{"compound": "Dy6H8O3Cl4", "space_group": "P3m1, no. 156", "method": "r2SCAN+rVV10", "volume per atom [A^3/atom]": 14.3}
{"compound": "CuMn6O13", "space_group": "P-1", "method": "r2SCAN+U", "volume per atom [A^3/atom]": 10.7}
{"compound": "CsAg7Cd8", "space_group": "P-31m, no. 162", "method": "r2SCAN+rVV10", "volume per atom [A^3/atom]": 23.2}
{"compound": "orthorhombic bismuth tantalate", "method": "r2SCAN meta-GGA", "volume per atom [A^3/atom]": 13.9, "measured": "volume = 13.72 Å³/atom (diffraction)"}
{"compound": "MgCd5Sn6As12", "space_group": "C2, no. 5", "method": "HSE06 hybrid DFT", "volume per atom [A^3/atom]": 28.2}
{"compound": "MgAl2SiSb4", "space_group": "I-4", "method": "r2SCAN+rVV10", "volume per atom [A^3/atom]": 29.5}
{"compound": "Pb15NiS32", "space_group": "C2, no. 5", "method": "HSE06 hybrid DFT", "volume per atom [A^3/atom]": 23.9}
{"compound": "Hf3CoIrCuInSb2", "space_group": "Pm, no. 6", "method": "r2SCAN meta-GGA", "volume per atom [A^3/atom]": 18.4}
{"compound": "NiPSe", "space_group": "P2_13, no. 198", "method": "r2SCAN meta-GGA", "volume per atom [A^3/atom]": 15.4}
{"compound": "La2AlVO6", "space_group": "C2/m, no. 12", "method": "HSE06 hybrid DFT", "volume per atom [A^3/atom]": 11.4}
{"compound": "Ru3SeS5", "space_group": "P2_12_12_1, no. 19", "method": "r2SCAN meta-GGA", "volume per atom [A^3/atom]": 15.4}
{"compound": "K2TiO2(O2)", "space_group": "C2/c", "method": "r2SCAN meta-GGA", "volume per atom [A^3/atom]": 14.8}